{"compound": "HgWO4", "space_group": "C2/c", "system": "(111) surface", "method": "HSE06, as a correction to r²SCAN+rVV10", "ionisation energy calculated with HSE06 [eV]": 8.15, "depth of the HSE06 conduction band minimum below the vacuum level [eV]": 4.51}
{"compound": "Mn2Co4GaGe", "space_group": "R-3m", "method": "DFT-r2SCAN", "density [g cm⁻³]": 8.85, "ΔE vs. competing phases [meV per atom]": -6, "E_coh per atom [eV atom⁻¹]": 4.27, "total density of states (TDOS) at EF [per eV per atom]": 0.44}
{"compound": "Ca2Si5N8", "space_group": "Cc", "method": "HSE06's gap, shifted by Allen-Heine-Cardona theory (r²SCAN) and a learned potential's expansion (of a structure that only it relaxed)", "band gap energy Eg at T = 300 K (phonons calculated with r2SCAN) [eV]": 4.10}
{"compound": "TiMoN2", "space_group": "P63/mmc", "system": "elements: metals", "method": "DFT-r2SCAN", "E_form of the lowest-energy stoichiometric antisite pair [eV]": -1.04}
{"compound": "YNi2Ga", "space_group": "#62", "method": "r²SCAN+rVV10", "calculated bandgap energy [eV]": 0.00}
{"compound": "Y2Pt4AlSi3", "space_group": "#115", "method": "DFT-r2SCAN", "formation energy [eV atom⁻¹]": -1.21}
{"compound": "Hf4InN", "space_group": "#10", "system": "isolated Cd impurity", "method": "DFT-r2SCAN", "solution energy of Cd relative to its pure element [eV]": -0.01, "ΔH_sol(Cd) at saturation [eV]": 0.17, "relaxation volume of the Cd solute [Å3]": -1.0}
{"compound": "La2SbCl2(0001)", "space_group": "#164", "method": "r²SCAN+rVV10", "workfunction [eV]": 3.36}
{"compound": "W5Mo4(631)", "space_group": "#139", "method": "DFT-r2SCAN", "workfunction [eV]": 4.17}
{"compound": "Er3CuAu2Al3", "space_group": "#189", "method": "DFT-r2SCAN", "cell volume per atom [Å³ per atom]": 19.6}
{"compound": "Cu3Mn3O8", "space_group": "C2/m", "method": "DFT-r2SCAN", "remark": "the magnetic order is undecided", "largest atomic magnetic moment [μB]": 2.72, "magnetization [T]": 0.66, "magnitude of the spin polarisation P at the Fermi energy [%]": 100}
{"compound": "La3Pt8Ga3", "space_group": "C2/m", "system": "(112) surface", "method": "r²SCAN+rVV10", "workfunction [eV]": 3.97}
{"compound": "YPt2Al(20-23)", "space_group": "#194", "method": "DFT-r2SCAN", "E_surf [J/m2]": 1.59}
{"compound": "Al3Si", "space_group": "#221", "method": "DFT-r2SCAN", "cell volume per atom [Å³ per atom]": 15.3}
{"compound": "BaSr7Ta16O48", "space_group": "Cm", "system": "(021) surface", "method": "DFT-r2SCAN", "E_surf [J/m2]": 1.26}
{"compound": "Bi7Ga16AsS32", "space_group": "#79", "method": "r²SCANh", "cell volume per atom [Å³ per atom]": 24.6}
{"compound": "MnCo5Ga2(11-20)", "space_group": "#166", "method": "DFT-r2SCAN", "E_surf [J/m2]": 2.07}
{"compound": "Ba3Si6O9N4", "space_group": "P3", "method": "DFT-HSE06", "net magnetization [Bohr magnetons per atom]": 0.00}
{"compound": "Mg2GeO4(100)", "space_group": "#227", "method": "r²SCAN+rVV10", "E_surf [J/m2]": 1.88}
{"compound": "RbB3O5", "space_group": "P212121", "method": "DFT-r2SCAN", "Wulff-averaged surface energy [J/m2]": 0.56, "area fraction of the dominant facet family in the Wulff shape [%]": 35, "Wulff shape flatness": 1.027, "elongation of the equilibrium morphology": 1.06, "Wadell sphericity of the Wulff polyhedron": 0.90, "formation energy E_f of 5 nm NPs [eV atom⁻¹]": -2.524}
{"compound": "YHf3BN3", "space_group": "Pm-3m", "system": "(100) surface", "method": "DFT-r2SCAN", "E_surf [J/m2]": 1.58}
{"compound": "LaZn3As3", "space_group": "Pnma", "method": "r²SCAN+rVV10, with faces that a learned potential relaxed and DFT didn't", "formation energy of a 5 nm nanoparticle from MLIP-relaxed slabs (no DFT relaxation) [eV atom⁻¹]": -0.580}
{"compound": "Cu2ZnGeTeS3", "space_group": "#8", "method": "DFT-r2SCAN", "formation energy [eV atom⁻¹]": -0.44}
{"compound": "InN", "method": "r²SCAN+rVV10", "cell volume per atom [Å³ per atom]": 15.5, "measured": "volume = 15.39 Å³/atom (diffraction)"}
{"compound": "Ru2FeSi", "space_group": "Fm-3m", "system": "(110) surface", "method": "r²SCAN+rVV10", "E_surf [J/m2]": 2.83}
{"compound": "Sc2NbB6", "space_group": "P6/mmm", "system": "(20-21) surface", "method": "DFT-r2SCAN", "E_surf [J/m2]": 3.18}
{"compound": "BaSn2", "space_group": "P-3m1", "method": "r²SCAN+rVV10", "net magnetization [Bohr magnetons per atom]": 0.00}
{"compound": "monoclinic NiP2", "method": "r²SCAN+rVV10", "formation energy [eV atom⁻¹]": -0.42, "measured": "formation enthalpy = -30.9 kcal/mol (298 K)"}
{"compound": "SrMg15Se8S8", "space_group": "#42", "method": "r²SCANh", "net magnetization [Bohr magnetons per atom]": 0.00}
{"compound": "CoO2", "space_group": "Pnnm", "method": "r²SCAN+U", "Wulff-averaged surface energy [J/m2]": 1.41, "Wulff shape flatness": 1.19}
{"compound": "AuCu3-type PuAl3", "method": "DFT-r2SCAN", "net magnetization [Bohr magnetons per atom]": 0.00}
{"compound": "Pt3Bi4Te2", "space_group": "#157", "method": "r²SCAN+rVV10", "density [g cm⁻³]": 11.77, "ΔE vs. competing phases [meV per atom]": 27, "E_coh per atom [eV atom⁻¹]": 4.04, "total density of states (TDOS) at EF [per eV per atom]": 0.38}